At the vdW-DF-cx level, Bi3O4Cl in #15 shows a formation energy from the elements of -1.35 eV/atom.

At the HSEsol level, karrooite (MgTi2O5) in #63 shows a compression modulus of 190 GPa. Experimentally, it has a bulk modulus of 165 GPa (karrooite, pseudobrookite type, ordered cations, isothermal, K' fixed at 4, high-pressure X-ray diffraction).

According to HSE, barium manganese oxide (BaMnO3) in #186 has a volume of 13.6 A^3/atom. Measurements on BaMnO3 (P63/mmc) find a volume of 13.03 Å³/atom (diffraction).

At the HSE06+D3 level, V in #229 shows a compression modulus of 205 GPa. In experiments on V (Im-3m), the bulk modulus is 158 GPa.

According to PBE0, hydrophilite (CaCl2) has an a-axis lattice constant of 6.368 Å, a length of lattice vector b of 6.471 Å and a unit-cell edge length c of 4.186 Å. In experiments on it, a = 6.261, b = 6.429, c = 4.167 Å (298 K, X-ray powder diffraction, on the paper's own axes).

According to r²SCAN, lead oxide (PbO) in #129 has a formation energy from the elements of -1.25 eV/atom. In experiments on PbO (P4/nmm), the formation enthalpy is -217.3 kJ/mol (litharge, 298 K).

At the r²SCAN, corrected for spin-orbit coupling level, CaTaO2N in Pmc21 shows a formation energy from the elements of -2.67 eV/atom.

According to vdW-DF-cx, PdIn in Pm-3m has a volume of 17.2 A^3/atom.

At the AM05 level, cubic EuF2 (remark: the same as its TO mode, since it is a metal in this method) shows a νLO(Γ) of 161 cm^-1. In experiments on it, the zone-centre LO phonon is 347 cm⁻¹ (fluorite, 298 K).

At the revPBE level, cubic perovskite SrGeO3 shows a volume of 11.7 A^3/atom. When SrGeO3 (C2/c) is measured, the volume is 15.91 Å³/atom (293 K, diffraction).

At the r²SCAN level, rhombohedral Sb2Te3 in R-3m shows a theoretical Eg^dir of 0.56 eV.

At the r²SCAN+rVV10 level, rubidium copper chloride (Rb2CuCl4) in #64 shows a cohesive energy E_coh of 3.27 eV/atom.

According to BEEF-vdW, yttrium boride (YB6) in #221 has a longitudinal velocity of sound of 8.57 km/s, a transverse sound speed cT of 4.50 km/s and a Debye temperature (ΘD) of 626 K. Experimentally, YB6 (Pm-3m) has a Debye temperature of 570 K (diffraction, x-ray).

According to r²SCAN+D3, zinc-blende AlP has an ωTO(Γ) of 446 cm^-1. Measurements on it find a zone-centre TO phonon of 54.5 meV (zincblende).

At the optB88-vdW level, B1 NbC (remark: the same as without the splitting, since it is a metal in optB88-vdW) shows a maximum phonon frequency at Γ with the non-analytical term correction of 513 cm^-1.

According to HSE06+D3, chalcopyrite ZnSnP2 has a theoretical band gap of 1.90 eV. Measurements on it find a band gap of 1.6 eV (chalcopyrite, direct, approximate value).

At the r²SCAN0 level, barium gadolinium indium selenide (Ba2GdInSe5) in #36 shows a spin contribution to the Gd magnetic moment of 7.02 Bohr magnetons.

According to AM05, thallium lead telluride (Tl4PbTe3) in #140 has a theoretical band gap of 0.00 eV. Experiment gives it a band gap of 0.19 eV (tetragonal, single crystal, ellipsometry / UV-vis diffuse reflectance).

At the B3LYP level, bcc Mo shows an a-axis lattice constant of 3.174 Å. In experiments on it, a = 3.15 Å (bcc, 298 K).

According to PBE0, gallium tin selenide (Ga4SnSe7) in #7 has a theoretical Eg^dir of 3.29 eV. In experiments on Ga4SnSe7 (Pc), the band gap is 2.55 eV.

At the B3LYP level, ilmenite-type MnTiO3 (remark: the highest polar mode's) shows an ωTO(Γ) of 683 cm^-1.

According to revPBE, Sr-åkermanite (Sr2MgSi2O7) in #113 has a theoretical band gap of 4.57 eV. When it is measured, the optical gap is 7.0 eV (roughly, between 10 K and room temperature, from the excitation spectra of Eu²⁺).

At the revPBE level, tantalum nickel sulfide (Ta2NiS5) in #63 (remark: it relaxed far from the starting structure) shows a formation energy from the elements of -0.90 eV/atom.

According to vdW-DF-cx, α-BeH2 in #72 has a theoretical Eg^dir of 5.23 eV.

According to vdW-DF2, gaspéite (NiCO3) has a spin contribution to the Ni magnetic moment of 1.57 Bohr magnetons. Measurements on it find an ordered moment of 1.9 μB (for Ni, at 4.5 K, by neutron diffraction, on a powder).

According to r²SCAN with independent particles and HSE06's gap, spinel CdCr2Se4 in Fd-3m (on the r2SCAN structure) (remark: at long wavelengths) has a refraction index of 2.97 and a birefringence Δn of 0.000. In experiments on CdCr2Se4 (Fd-3m), the refractive index is 3.02 (spinel, 298 K).

According to r²SCAN, Ti3O5(OH)2 in C2/m has an a-axis lattice constant of 16.366 Å, a length of lattice vector b of 3.746 Å, a unit-cell edge length c of 9.462 Å and a β of 99.33 °.

According to HSE06+D3, orthorhombic perovskite NdGaO3 (remark: 4f levels left out) has a theoretical Eg^dir of 5.99 eV. Experimentally, NdGaO3 (Pnma) has a smallest direct gap of 6.29 eV (generalized ellipsometry).

At the vdW-DF3-opt2 level, bcc Na shows a longitudinal velocity of sound of 3.31 km/s, a transverse sound speed cT of 1.55 km/s and a Debye temperature (ΘD) of 143 K. Measurements on it find a longitudinal speed of sound of 3310 m/s (bcc), a transverse speed of sound of 1.7 km/s (293 K) and a Debye temperature of 158 K (low-temperature value).

At the r²SCAN+D3 level, C15 LaRh2 in #227 shows a magnetic moment per atom of 0.00 μ_B/atom.

According to B3LYP, potassium indium selenide (KInSe2) in #15 has a volume of 34.2 A^3/atom. Experimentally, KInSe2 (C2/c) has a volume of 31.17 Å³/atom (diffraction).

At the MACE-MPA-0 (a learned potential that was trained on PBE), at its own relaxed structure and not DFT's level, alpha-Bi2O3 in #14 shows a volume of 17.2 A^3/atom. When it is measured, the volume is 16.51 Å³/atom (diffraction).